First-principles data

Task: estimate the PBE result for the ordered Hf0.5Zr0.5Si(0 1 0) surface (space group P21/m) (7.6 Å film).
Answer: work function 3.56 eV

Q: What does PBEsol give for a silicon substitutional on aluminum (SiAl) (next to 6 Al, 3 Cu and 3 Rh) in RhCu2Al2 (space group R3m) (7.14% Si)?
A: The density of states N(E) averaged over approximately EF ± 0.4 eV is 0.472 states/eV per atom.

Task: estimate the PBEsol result for KSn4P3O12 (space group R3c).
Answer: V/N 15.4 Å3/atom
Measurements on it find a volume of 16.74 Å³/atom (293 K, diffraction).

Q: What does PET-MAD-S 1.6 (machine-learned potential) give for Zr2Ti3N5 (space group C2/m)?
A: The V/N is 10.7 Å3/atom.

Q: What does LDA give for molybdenum diphosphide (MoP2) (space group C2/m) (remark: doubtful: it includes the strain energy of another functional's geometry)?
A: The E_f is -0.61 eV atom⁻¹.

Task: estimate the PBEsol result for Ta5SbAs3 (space group Cm).
Answer: calculated E_gap 0.00 eV

Q: What does PBEsol give for a (001)-cut slab of zirconium germanate (ZrGeO4) (about 10 Å thick)?
A: The a is 4.872 Å, the b-axis lattice constant is 4.872 Å, the average nearest-neighbour interatomic distance is 1.836 Å and the distance between the outermost atomic planes is 9.681 Å.

Task: estimate the PBEsol result for the La2CoNi(11-20) surface (space group R3m) (4.0 Å film) (remark: doubtful: the cell's symmetry or starting geometry may have kept it from a lower structure).
Answer: work function 2.26 eV

Task: estimate the HSE06 result for the w-indium nitride(10-10) surface (12.3 Å film).
Answer: valence band maximum below the vacuum level 5.69 eV

Task: estimate the PBE result for ordered Sn0.25Si0.25Ge0.5 (space group P3m1).
Answer: a 4.156 Å, unit cell dimension c 6.890 Å, mass per unit volume 4.705 g/cm3, average nearest-neighbour interatomic distance 2.499 Å and smallest separation between two non-hydrogen atoms 2.438 Å

Q: What does r2SCAN give for a neutral missing antimony atom (VSb) in CuPt-type GaAs0.5Sb0.5 (52-atom cell, from the pure elements)?
A: The formation energy is 2.77 eV.

Q: What does PBEsol+D3(BJ) give for chalcopyrite lithium indium diselenide?
A: The calculated lowest direct bandgap is 1.629 eV.
Measurements on LiInSe2 (Pna21) find a band gap of 2.83 eV (298 K).

Task: estimate the PBE result for the Li2ScInO4(1 0 0) surface (space group I-4m2) (8.5 Å film) (remark: doubtful: it includes the strain energy of another functional's geometry).
Answer: surface energy γ 0.68 J/m²

Q: What does HSE06@PBE give for the rutile hafnium oxide(0 0 1) surface (space group P42/mnm) (9.7 Å film)?
A: The valence band maximum below the vacuum level is 7.27 eV.

Q: What does HSE06@PBE give for a nanosheet of ordered In0.5Ga0.5S0.5Se0.5 (space group R3m) (3 layers)?
A: The calculated lowest direct bandgap is 1.563 eV.

Task: estimate the SevenNet-0 (machine-learned potential) result for the NiAl5(1 0 0) surface (space group Cmmm) (5.9 Å film).
Answer: surface energy γ 0.57 J/m²

Task: estimate the r2SCAN+rVV10 result for a sheet of ZrSnS4 (space group P2/m) (2 layers).
Answer: valence band maximum below the vacuum level 6.92 eV

Task: estimate the mBJ result for a neutral missing indium atom (VIn) in ordered Sc0.5In0.5N (space group R-3m) (28-atom cell).
Answer: maximum spin magnetic moment on a single atom 0.381 μ_B

Task: estimate the PBE result for the ordered Hf0.5Zr0.5O2(1 0 0) surface (space group P21) (5.1 Å film).
Answer: surface energy γ 1.36 J/m²

Task: estimate the PBE+SOC result for the 3C-gallium phosphide(1 1 0) surface (7.7 Å film).
Answer: conduction band minimum below the vacuum level 4.16 eV
Experimentally, it has an electron affinity of 3.45 eV (single crystal, (110) face, cleaved surface, approximate preliminary value, photoemission).

Task: estimate the HSE06@PBE result for neutral aluminum on the gallium site (AlGa) (site 2 of 2) in ordered In0.5GaAl0.5O3 (space group Cm) (30-atom cell).
Answer: calculated width of the largest electronic gap close to EF 3.810 eV and calculated electronic gap between occupied and empty levels 3.810 eV

Q: What does LDA give for a copper substitutional (CuNi) in nickel (Ni) (space group Fm-3m) (1 in 27)?
A: The density of states N(E) averaged over approximately EF ± 0.4 eV is 1.495 states/eV per atom, the spin polarization near the Fermi level is -61.13 % and the maximum spin magnetic moment on a single atom is 0.653 μ_B.

Q: What does HSE06@PBE give for K3BaSe2Cl (space group P4/mmm)?
A: The calculated width of the largest electronic gap close to EF is 1.843 eV and the calculated electronic gap between occupied and empty levels is 1.843 eV.

Q: What does PBEsol give for an arsenic substitutional on germanium (AsGe) in Si6C5Ge (space group P1) (1 in 4)?
A: The density of states N(E) averaged over approximately EF ± 0.4 eV is 0.099 states/eV per atom.